Computed values

Within r2SCAN, Cd<sub>2</sub>Zn<sub>3</sub>S<sub>2</sub>Te<sub>3</sub> (R3m, rhombohedral) ((0001) plane strained biaxially by +1.6%) (remark: without LO-TO splitting) is found to have a maximum zone-center phonon frequency (no LO-TO splitting) of 309 cm^-1.

PtNi<sub>3</sub>Al<sub>4</sub> (Cmmm, orthorhombic) was studied in HSE06 (remark: without LO-TO splitting), where its maximum zone-center phonon frequency (no LO-TO splitting) equals 377 cm^-1.

Na<sub>2</sub>PtO<sub>2</sub> (P-3m1, trigonal) (in the Na<sub>2</sub>NiO<sub>2</sub> lattice) was studied in PBEsol (remark: without LO-TO splitting), where its maximum zone-center phonon frequency (no LO-TO splitting) equals 461 cm^-1.

Within MACE-MPA-0 (machine-learned potential), BiCuOS (P4/nmm) (remark: without LO-TO splitting) is found to have a maximum zone-center phonon frequency (no LO-TO splitting) of 405 cm^-1.

CdSiS<sub>3</sub> (R-3, rhombohedral) was studied in rVV10 (remark: without LO-TO splitting), where its maximum zone-center phonon frequency (no LO-TO splitting) equals 420 cm^-1.

Within r2SCAN, Au<sub>2</sub>Ag<sub>2</sub>SnSb (I4mm, tetragonal) (remark: without LO-TO splitting) is found to have a maximum zone-center phonon frequency (no LO-TO splitting) of 139 cm^-1.

In2Ga2P2SbAs (P2) was studied in r2SCAN (remark: without LO-TO splitting), where its maximum zone-center phonon frequency (no LO-TO splitting) equals 312 cm^-1.

Within rVV10, Hg2AsI2 (P-1) (at 6 GPa) (remark: without LO-TO splitting) is found to have a maximum zone-center phonon frequency (no LO-TO splitting) of 243 cm^-1.

Within PBEsol, WZ indium phosphide (remark: without LO-TO splitting) is found to have a maximum zone-center phonon frequency (no LO-TO splitting) of 329 cm^-1. Experiment gives InP (F-43m) a highest zone-centre phonon of 304 cm⁻¹ (at room temperature, by Raman scattering, on a single crystal).

Ti2S2SeTe (P3m1) (on the lattice of Zr2S2SeTe) was studied in optB88-vdW (remark: without LO-TO splitting), where its maximum zone-center phonon frequency (no LO-TO splitting) equals 285 cm^-1.

Within HSE03+SOC, K<sub>5</sub>AuO<sub>2</sub>Se (P4/mmm, tetragonal) (in the K<sub>5</sub>AuO<sub>2</sub>Te lattice) (remark: without LO-TO splitting) is found to have a maximum zone-center phonon frequency (no LO-TO splitting) of 591 cm^-1.

PbCdSn2Se4 (P2/m) (+0.8% biaxial strain in the (001) plane) was studied in r2SCAN (remark: without LO-TO splitting), where its maximum zone-center phonon frequency (no LO-TO splitting) equals 153 cm^-1.

Within PBEsol, Al3NPAs (P3m1) (at 8 GPa) (remark: without LO-TO splitting) is found to have a maximum zone-center phonon frequency (no LO-TO splitting) of 706 cm^-1.

Within PBEsol, SrIrZn<sub>2</sub> (R3m, rhombohedral) ((0001) plane strained biaxially by -1.5%) (remark: without LO-TO splitting) is found to have a maximum zone-center phonon frequency (no LO-TO splitting) of 250 cm^-1.

Within PBEsol, Mg<sub>3</sub>PBr<sub>3</sub> (Pm, monoclinic) (in the Mg<sub>3</sub>PCl<sub>3</sub> lattice) (remark: without LO-TO splitting) is found to have a maximum zone-center phonon frequency (no LO-TO splitting) of 459 cm^-1.

Within PBEsol, Zr4GeSi (I422) (remark: without LO-TO splitting) is found to have a maximum zone-center phonon frequency (no LO-TO splitting) of 326 cm^-1.

Within r2SCAN, SrPdH<sub>6</sub> (R-3m, rhombohedral) (ε_[0001] = -2.25%, uniaxial) (remark: without LO-TO splitting) is found to have a maximum zone-center phonon frequency (no LO-TO splitting) of 2037 cm^-1.

Bi2Sb2S3Te3 (R-3m) (+2.25% shear strain between [1-100] and [0001]) was studied in rVV10 (remark: without LO-TO splitting), where its maximum zone-center phonon frequency (no LO-TO splitting) equals 227 cm^-1.

Within vdW-DF-C09, NaIF6 (R-3) (remark: without LO-TO splitting) is found to have a maximum zone-center phonon frequency (no LO-TO splitting) of 543 cm^-1.

Within PBEsol, Pt<sub>3</sub>Si<sub>2</sub> (R-3m, rhombohedral) (in the Co<sub>3</sub>Si<sub>2</sub> lattice) (remark: without LO-TO splitting) is found to have a maximum zone-center phonon frequency (no LO-TO splitting) of 718 cm^-1.

Rh<sub>2</sub>Ni<sub>4</sub>In<sub>2</sub>BC (I4/mmm, tetragonal) was studied in PBEsol (remark: without LO-TO splitting), where its maximum zone-center phonon frequency (no LO-TO splitting) equals 762 cm^-1.

W2GaC (R3m) (+1.2% biaxial strain in the (0001) plane) was studied in PBEsol (remark: without LO-TO splitting), where its maximum zone-center phonon frequency (no LO-TO splitting) equals 664 cm^-1.

Within SevenNet-l3i5 (machine-learned potential), HfNiC (P-62m) (remark: without LO-TO splitting) is found to have a maximum zone-center phonon frequency (no LO-TO splitting) of 482 cm^-1.

Within PET-OMat-S (machine-learned potential), Ba<sub>2</sub>Mg<sub>2</sub>P<sub>2</sub>O (P6<sub>3</sub>/mmc, hexagonal) (remark: without LO-TO splitting) is found to have a maximum zone-center phonon frequency (no LO-TO splitting) of 512 cm^-1.

Within PBEsol, Zn<sub>3</sub>SeTe<sub>2</sub> (Pmm2, orthorhombic) (remark: without LO-TO splitting) is found to have a maximum zone-center phonon frequency (no LO-TO splitting) of 217 cm^-1.

BaPbSe2 (P63/mmc) (on the lattice of BaCaSe2) was studied in PBEsol (remark: without LO-TO splitting), where its maximum zone-center phonon frequency (no LO-TO splitting) equals 180 cm^-1.

NaLiCdTiO4 (I-4) (-3% biaxial strain in the (001) plane) was studied in PBEsol (remark: without LO-TO splitting), where its maximum zone-center phonon frequency (no LO-TO splitting) equals 729 cm^-1.

Cu<sub>3</sub>O (P-31m, trigonal) was studied in HSE06 (remark: without LO-TO splitting), where its maximum zone-center phonon frequency (no LO-TO splitting) equals 439 cm^-1.

Within r2SCAN, Ti<sub>2</sub>ZnN MAX phase (ε_[1-100] = -2.4%, uniaxial) (remark: without LO-TO splitting) is found to have a maximum zone-center phonon frequency (no LO-TO splitting) of 642 cm^-1.

ordered Al<sub>0.25</sub>Ga<sub>0.75</sub>N (I-42m, tetragonal) was studied in PBEsol (remark: without LO-TO splitting), where its maximum zone-center phonon frequency (no LO-TO splitting) equals 699 cm^-1.

Within PET-MAD-S 1.6 (machine-learned potential), Hg<sub>6</sub>ZnS<sub>2</sub>Se<sub>5</sub> (R3m, rhombohedral) (+2.25% shear deformation between [0001] and [1-100]) (remark: without LO-TO splitting) is found to have a maximum zone-center phonon frequency (no LO-TO splitting) of 253 cm^-1.

LaFBr<sub>2</sub> (P6<sub>3</sub>/mmc, hexagonal) (ε_[11-20] = +0.75%, uniaxial) was studied in PET-MAD-S 1.6+D3(BJ) (machine-learned potential) (remark: without LO-TO splitting), where its maximum zone-center phonon frequency (no LO-TO splitting) equals 302 cm^-1.